First-principles data

Crystal & Space group & System & Theory & Remark & Result & experiment \\
\hline
Hf2Ti2IrCu & P4/mmm, tetragonal & ε_biax = -3.6% in the (001) plane, all other strains zero & DFT-r2SCAN & - & density of states within about 0.2 eV of the Fermi energy 0.426 states/eV per atom; E_strain 52.59 meV/atom; avg. in-plane stress (+ = tension) -14.96 GPa & - \\
CaPt2GaPb & P4/nmm, tetragonal & ε_biax = -2.4% in the (001) plane, all other strains zero & v2-sregTM & - & density of states within about 0.2 eV of the Fermi energy 0.458 states/eV per atom & - \\
ZrPtIn & P-62m, hexagonal & - & v2-sregTM & - & density of states within about 0.2 eV of the Fermi energy 0.322 states/eV per atom & - \\
AuAgCl5 & C2/m & - & DFT-r2SCAN & doubtful: the cells may differ in a second way, such as a distortion that only some of them made, so their differences needn't come from the stated change & density of states within about 0.2 eV of the Fermi energy 0.143 states/eV per atom & - \\
AgTi4 & R-3m, rhombohedral & in the unit cell of AgAl4 & rev-vdW-DF2 & - & density of states within about 0.2 eV of the Fermi energy 1.286 states/eV per atom & - \\
TiMo2S2Se4 & P3m1, trigonal & under uniaxial strain of -3% in the [1-100] direction & HSE06+D3(BJ) & - & density of states within about 0.2 eV of the Fermi energy 0.100 states/eV per atom & - \\
Ta3W & Immm, orthorhombic & - & MN15-L & - & density of states within about 0.2 eV of the Fermi energy 0.886 states/eV per atom; average electron speed at the Fermi level 5.191 10⁵ m/s & - \\
Ce2Co2TiGeH2 & P4mm, tetragonal & - & PBEsol+SOC & - & density of states within about 0.2 eV of the Fermi energy 1.490 states/eV per atom; maximum local spin moment 0.219 μB; maximum absolute site-resolved orbital moment m_orb 0.036 μB & - \\
LaScP2 & R-3m, rhombohedral & in the unit cell of LaYP2 & DFT-PBEsol & - & density of states within about 0.2 eV of the Fermi energy 0.132 states/eV per atom & - \\
Y2C electride & R-3m, rhombohedral & sheared by +3.6% between the [0001] and [11-20] axes & AM05 & - & density of states within about 0.2 eV of the Fermi energy 0.920 states/eV per atom; average electron speed at the Fermi level 2.297 10⁵ m/s; E_strain 1.013 meV/atom; tangential stress 0.420 GPa & - \\
Zr2AgGa3 & R-3m, rhombohedral & - & MN12-SX & - & density of states within about 0.2 eV of the Fermi energy 0.330 states/eV per atom & - \\
Ni2B & I4/mcm, tetragonal & - & TPSS & - & density of states within about 0.2 eV of the Fermi energy 0.604 states/eV per atom & - \\
infinite-layer SrCuO2 & - & at p = 8 GPa & optB88-vdW & - & density of states within about 0.2 eV of the Fermi energy 0.179 states/eV per atom; average electron speed at the Fermi level 6.706 10⁵ m/s & - \\
BaPtSi3 & I4mm, tetragonal & (001) biaxial strain, ε = -4.5% & WC & - & density of states within about 0.2 eV of the Fermi energy 0.275 states/eV per atom; E_strain 49.89 meV/atom; avg. in-plane stress (+ = tension) -9.604 GPa & - \\
CoCu5Ni2 & I4/mmm, tetragonal & - & DFT-r2SCAN & - & density of states within about 0.2 eV of the Fermi energy 0.647 states/eV per atom; spin polarisation of the electronic states near the Fermi level -28.97 %; G_Hill 65.65 GPa; Young's modulus (Voigt–Reuss–Hill average) 175.2 GPa; elastic stiffness c11 226.2 GPa; elastic stiffness c12 140.1 GPa & - \\
LiIr2AgO6 & R3, rhombohedral & under uniaxial strain of -1% in the [11-20] direction & DFT-PBEsol & - & density of states within about 0.2 eV of the Fermi energy 0.617 states/eV per atom; E_strain 0.460 meV/atom; σ_uniaxial (tensile > 0) -1.338 GPa & - \\
TiSnTaS6 & R3, rhombohedral & (0001) biaxial strain, ε = +0.8% & r²SCAN+D3(BJ) & - & density of states within about 0.2 eV of the Fermi energy 0.201 states/eV per atom; E_strain 1.326 meV/atom; avg. in-plane stress (+ = tension) 1.260 GPa & - \\
TaCo & Pm-3m, cubic & ε_biax = -3% in the (001) plane, all other strains zero & DFT-HSE06 & not the ground state & density of states within about 0.2 eV of the Fermi energy 0.208 states/eV per atom; spin polarisation of the electronic states near the Fermi level 25.51 %; maximum local spin moment 1.825 μB & - \\
HfNbCSi & R3m, rhombohedral & - & rev-vdW-DF2 & - & density of states within about 0.2 eV of the Fermi energy 0.723 states/eV per atom; average electron speed at the Fermi level 3.301 10⁵ m/s & - \\
CaGe2P2 & R-3m, rhombohedral & (0001) biaxial strain, ε = +1.6% & r²SCAN-L & - & density of states within about 0.2 eV of the Fermi energy 0.054 states/eV per atom & - \\
AgInSn & F-43m, cubic & - & DFT (LDA) & - & density of states within about 0.2 eV of the Fermi energy 0.377 states/eV per atom; average electron speed at the Fermi level 11.77 10⁵ m/s; G_Hill 13.21 GPa; Young's modulus (Voigt–Reuss–Hill average) 37.37 GPa; elastic stiffness c11 90.29 GPa; elastic stiffness c12 64.35 GPa & - \\
hexagonal FeGe & P6/mmm, hexagonal & - & DFT (LDA) & - & density of states within about 0.2 eV of the Fermi energy 0.888 states/eV per atom; spin polarisation of the electronic states near the Fermi level -57.34 %; maximum local spin moment 1.358 μB & ordered moment 1.5 μB (B35-type hexagonal kagome (CoSn type), single crystal, for Fe, neutron scattering) \\
WIr5Al4 & P4/mmm, tetragonal & - & DFT-r2SCAN & - & density of states within about 0.2 eV of the Fermi energy 0.210 states/eV per atom & - \\
Ti2ZrSeTe5 & P3m1, trigonal & - & rev-vdW-DF2 & - & density of states within about 0.2 eV of the Fermi energy 0.465 states/eV per atom & - \\
NiCuIn2Bi4 & P3m1 & - & DFT-r2SCAN & - & density of states within about 0.2 eV of the Fermi energy 0.593 states/eV per atom & - \\
CoNi3Cu2 & P3m1, trigonal & - & DFT-PBEsol & - & density of states within about 0.2 eV of the Fermi energy 0.976 states/eV per atom; spin polarisation of the electronic states near the Fermi level -62.02 %; maximum local spin moment 1.663 μB & - \\
Sr2PdLi & P4/mmm, tetragonal & - & vdW-DF2 & - & density of states within about 0.2 eV of the Fermi energy 0.595 states/eV per atom; average electron speed at the Fermi level 5.173 10⁵ m/s; G_Hill 12.43 GPa; Young's modulus (Voigt–Reuss–Hill average) 31.63 GPa; elastic stiffness c11 52.19 GPa; elastic stiffness c12 13.72 GPa & - \\
RuNiPtIn & F-43m, cubic & - & SOGGA & - & density of states within about 0.2 eV of the Fermi energy 1.231 states/eV per atom; average electron speed at the Fermi level 1.746 10⁵ m/s; spin polarisation of the electronic states near the Fermi level -28.71 %; maximum local spin moment 0.879 μB & - \\
TiTe2 & Cmce, orthorhombic & - & rev-vdW-DF2 & - & density of states within about 0.2 eV of the Fermi energy 0.526 states/eV per atom & - \\
Ga2GeN & P63/mmc, hexagonal & at p = 3 GPa & rSCAN & - & density of states within about 0.2 eV of the Fermi energy 0.307 states/eV per atom & - \\
WNb2O6 & C222, orthorhombic & - & DFT-PBEsol & - & density of states within about 0.2 eV of the Fermi energy 0.700 states/eV per atom & - \\
TiNbMo2O6 & R3, rhombohedral & in the unit cell of TiVMo2O6 & DFT-PBEsol & - & density of states within about 0.2 eV of the Fermi energy 0.681 states/eV per atom; spin polarisation of the electronic states near the Fermi level -7.22 %; maximum local spin moment 0.255 μB & - \\